[DFT (PBE)] intermetallic Ag2Cu3PdSn2 (Pm): DOS near E_F (about ±0.2 eV) = 0.302 states/eV per atom
[DFT (PBEsol)] HgSiN2 (R3m) (remark: doubtful): DOS near E_F (about ±0.2 eV) = 0.075 states/eV per atom
[DFT (LDA)] L12 HfRh3, -3.6% biaxial strain in the (001) plane: DOS near E_F (about ±0.2 eV) = 0.897 states/eV per atom, average electron speed at the Fermi level = 4.401 10⁵ m/s
[DFT (PBEsol)] hafnium niobium nitride (Hf4NbN5) (I4/mmm), +4.5% biaxial strain in the (001) plane: DOS near E_F (about ±0.2 eV) = 0.379 states/eV per atom, E_strained − E_unstrained = 85.08 meV atom⁻¹, avg. in-plane stress (+ = tension) = 24.17 GPa
[revPBE] Ti4O5 (I4/m), at 12 GPa: DOS near E_F (about ±0.2 eV) = 0.419 states/eV per atom
[DFT (LDA)] manganese oxide (MnO2) (Fm-3m): DOS near E_F (about ±0.2 eV) = 0.744 states/eV per atom, average electron speed at the Fermi level = 1.396 10⁵ m/s, DOS spin polarization near E_F = -94.33 %, maximum local spin moment = 0.993 Bohr magnetons; vs measured: MnO2 (rutile, P42/mnm): ordered moment 2.34 μB (for Mn, neutron scattering)
[DFT (PBE)] fluorite-type CoSi2, +2.4% biaxial strain in the (001) plane: DOS near E_F (about ±0.2 eV) = 0.362 states/eV per atom, average electron speed at the Fermi level = 7.080 10⁵ m/s, E_strained − E_unstrained = 8.618 meV atom⁻¹, avg. in-plane stress (+ = tension) = 4.691 GPa
[rSCAN] intermetallic Au5Sn (R32), +1.6% biaxial strain in the (10-10) plane: DOS near E_F (about ±0.2 eV) = 0.259 states/eV per atom
[PBE+rVV10L] Mo (Im-3m), at 10 GPa: DOS near E_F (about ±0.2 eV) = 0.616 states/eV per atom, average electron speed at the Fermi level = 8.148 10⁵ m/s
[BLYP] intermetallic TiNb3Ru4 (Cmmm): DOS near E_F (about ±0.2 eV) = 1.036 states/eV per atom
[AM05] SiC (P6_3/mmc): DOS near E_F (about ±0.2 eV) = 0.107 states/eV per atom, structural energy difference relative to the Pm form = -118.3 meV atom⁻¹
[DFT (r2SCAN)] intermetallic TiCo2Ni (P4/mmm), -0.8% biaxial strain in the (100) plane (remark: doubtful): DOS near E_F (about ±0.2 eV) = 0.617 states/eV per atom, average electron speed at the Fermi level = 2.922 10⁵ m/s, DOS spin polarization near E_F = -86.25 %, maximum local spin moment = 1.234 Bohr magnetons
[DFT (PBEsol)] AuTe2I (Pmma) (remark: doubtful): DOS near E_F (about ±0.2 eV) = 0.117 states/eV per atom
[DFT (r2SCAN)] LiIrIn2 (Fm-3m): DOS near E_F (about ±0.2 eV) = 0.350 states/eV per atom, average electron speed at the Fermi level = 9.409 10⁵ m/s
[DFT (PBEsol)] strontium zirconium telluride (SrZrTe6), sheet, +3.6% biaxial strain in its plane: DOS near E_F (about ±0.2 eV) = 0.485 states/eV per atom, average in-plane stress (tensile positive) = 5.510 N/m
[DFT (PBEsol)] intermetallic MnCoPt3Ni3 (P-4m2), -2.25% biaxial strain in the (001) plane, other dimensions held: DOS near E_F (about ±0.2 eV) = 1.322 states/eV per atom, maximum local spin moment = 2.850 Bohr magnetons
[MS2] rock-salt TaC (Fm-3m): DOS near E_F (about ±0.2 eV) = 0.302 states/eV per atom, average electron speed at the Fermi level = 10.03 10⁵ m/s, G_Hill = 226.4 GPa, E_VRH = 558.1 GPa, elastic stiffness c11 = 764.9 GPa, elastic stiffness c12 = 139.6 GPa; vs measured: shear modulus 220 GPa (B1, 300 K), Young's modulus 560 GPa, C11 550 GPa (B1, single crystal, neutron data), C12 150 GPa (B1, single crystal, neutron data)
[DFT (PBEsol)] lithium lead silicide (Li2PbSi) (P6_3/mmc), at 2 GPa (remark: doubtful): DOS near E_F (about ±0.2 eV) = 0.353 states/eV per atom
[DFT (PBE)] intermetallic TaW2Nb (F-43m), on the lattice of TaW2Mo: DOS near E_F (about ±0.2 eV) = 0.616 states/eV per atom, average electron speed at the Fermi level = 7.536 10⁵ m/s
[DFT (PBEsol)] PtFe3 (P4/mmm), on the lattice of MnFe3: DOS near E_F (about ±0.2 eV) = 1.303 states/eV per atom, average electron speed at the Fermi level = 2.496 10⁵ m/s, DOS spin polarization near E_F = -15.34 %, maximum local spin moment = 2.106 Bohr magnetons; vs measured: unstrained PtFe3 (Cu3Au type, Pm-3m): ordered moment 2.7 μB (for Fe, 4.2 K, atomically ordered)
[DFT (LDA)] titanium nickel silicide (TiNiSi2) (P4/mmm), +2.4% uniaxial strain along [001]: DOS near E_F (about ±0.2 eV) = 0.491 states/eV per atom, average electron speed at the Fermi level = 4.183 10⁵ m/s, E_strained − E_unstrained = 4.605 meV atom⁻¹, axial stress under uniaxial loading (tensile positive) = 5.060 GPa
[rVV10] WReTe4 (P-6m2), at 1 GPa (remark: doubtful: the cells may be in different spin or electronic states, so their differences needn't come from the stated change): DOS near E_F (about ±0.2 eV) = 0.508 states/eV per atom
[DFT (LDA)] Na2MgZn (P63/mmc): DOS near E_F (about ±0.2 eV) = 0.487 states/eV per atom, G_Hill = 7.56 GPa, E_VRH = 20.46 GPa, elastic stiffness c11 = 37.05 GPa, elastic stiffness c12 = 23.93 GPa, elastic stiffness c13 = 15.64 GPa
[DFT (PBE)] Ni2Cu3Al2 (R3m): DOS near E_F (about ±0.2 eV) = 0.480 states/eV per atom
[DFT (PBEsol)] WAsBr, sheet, -1% biaxial strain in its plane: DOS near E_F (about ±0.2 eV) = 0.216 states/eV per atom, E_strained − E_unstrained = 2.434 meV atom⁻¹, average in-plane stress (tensile positive) = -1.228 N/m
[SCAN] Mg2YCAs (P4mm), on the lattice of Mg2YCP: DOS near E_F (about ±0.2 eV) = 0.047 states/eV per atom
[TPSS] intermetallic Ir7Ni (C2/m): DOS near E_F (about ±0.2 eV) = 1.109 states/eV per atom
[DFT (PBE)] CdMnTe2 (P-3m1): DOS near E_F (about ±0.2 eV) = 0.406 states/eV per atom, average electron speed at the Fermi level = 3.793 10⁵ m/s, DOS spin polarization near E_F = -5.45 %, maximum local spin moment = 4.121 Bohr magnetons
[LAK] intermetallic Ac2ZnHg (Fm-3m): DOS near E_F (about ±0.2 eV) = 1.014 states/eV per atom
[DFT (PBE)] intermetallic WMoCuAl5 (P4/mmm), +1.5% biaxial strain in the (110) plane (remark: doubtful): DOS near E_F (about ±0.2 eV) = 0.135 states/eV per atom
[DFT (PBE)] MoReS2Se2 (Cm), -0.8% biaxial strain in the (100) plane: DOS near E_F (about ±0.2 eV) = 0.404 states/eV per atom
[optB88-vdW] MoReS4 (Cm), -0.5% biaxial strain in the (100) plane: DOS near E_F (about ±0.2 eV) = 0.430 states/eV per atom